When trigonal NbPtS6Sn [#156] is calculated with HSE06+D3(BJ), the calculated energy gap is 0.00 eV. We ran r²SCAN on monoclinic BrClH2K4 [#10] (2 GPa) and found that its lowest ω_opt(Γ) (< 0 if imaginary) is 54.81 cm-1, its mean high-frequency relative permittivity is 2.545 and its direction-averaged n(0) is 1.595. We ran SevenNet-l3i5 (machine-learned potential) on tetragonal Mg5SeZn [#123] and found that its formation enthalpy is -0.24 eV/atom. When monoclinic In4SSe2Te [#8] (biaxial ε∥ = -1.5%, (100) plane) is calculated with HSE06+D3(BJ), the lowest ω_opt(Γ) (< 0 if imaginary) is 41.03 cm-1. We ran HSEsol on tetragonal CuF4Sr [#140] and found that its cell volume per atom is 13.8 Å3/atom. Experimentally, it has a volume of 14.16 Å³/atom (diffraction). We ran r²SCAN on tetragonal AsBi3KRb3Sr4 [#107] and found that its me* is 0.20 mₑ. We ran PET-OMAD-S (machine-learned potential) on monoclinic Ag2Al2Se3Te [#5] and found that its formation enthalpy is -0.49 eV/atom. We ran SevenNet-l3i5 (machine-learned potential) on orthorhombic Ca2S4Th [#65] and found that its cell volume per atom is 27.8 Å3/atom. We ran PBEsol+DMFT on cubic Fe7Ga [#225] and found that its max. long-lived d moment (PM state) is 1.741 Bohr magnetons, its instantaneous d-shell moment (maximum over sites) is 2.348 Bohr magnetons and its quasiparticle mass renormalization is 4.536. When tetragonal Co3Fe2Pd [#99] is calculated with r²SCAN, the formation enthalpy is -0.05 eV/atom. When Hf2Cl4I3Br [P1] is calculated with rVV10 (remark: doubtful), the me* is 1.59 mₑ. We ran r2SCAN+D3(BJ) on rhombohedral Mg2SSe4Zn3 [#160] (biaxial ε∥ = -0.8%, (10-10) plane) and found that its calculated energy gap is 2.23 eV. We ran PBEsol+DMFT on Ti3Pt2NiGa3 [P-62m] and found that its max. long-lived d moment (PM state) is 0.262 Bohr magnetons, its instantaneous d-shell moment (maximum over sites) is 1.619 Bohr magnetons and its quasiparticle mass renormalization is 1.313. We ran SOGGA11 on cubic S4TaTl3 [#217] (remark: without LO-TO splitting) and found that its highest Γ-point phonon frequency is 418 cm-1. When TaRuN2 [Pmm2] is calculated with MACE-MPA-0 (machine-learned potential) (remark: doubtful: it relaxed to a cell whose proportions differ from the given one's by over 8%), the formation enthalpy is -0.35 eV/atom. We ran r2SCAN+D3(BJ)-ATM on tetragonal AcCuOTe [#129] and found that its formation enthalpy is -2.09 eV/atom. We ran LDA+U on monoclinic GeMg2O6Ti [#12] (fixed Mg2SiGeO6 cell) and found that its calculated smallest direct gap is 2.525 eV. When rhombohedral I6KLaNa2 [#146] (biaxial ε∥ = +1%, (0001) plane) is calculated with PBE0, the calculated smallest direct gap is 5.324 eV. We ran PBEsol on Sc2InO [R-3m] (remark: without LO-TO splitting) and found that its highest Γ-point phonon frequency is 443 cm-1. When β-Al2O5Ti (uniaxially strained by +2% along [001]) is calculated with r²SCAN, the ΔE vs. the undeformed cell is 2.724 meV per atom and the tension-positive uniaxial stress is 4.143 GPa. We ran LDA on triclinic BiIn3Te4Zn [#1] and found that its cell volume per atom is 33.2 Å3/atom. When orthorhombic CdPb2S3 [#71] is calculated with mBJ (remark: doubtful), the me* is 0.31 mₑ. When Sr2IrPtGe6 [Amm2] is calculated with r²SCAN, the calculated energy gap is 0.00 eV. We ran HSEsol on rhombohedral Al3As3Ga4Sb4 [#160] (fixed Ga4Al3P3Sb4 cell) and found that its calculated smallest direct gap is 0.404 eV.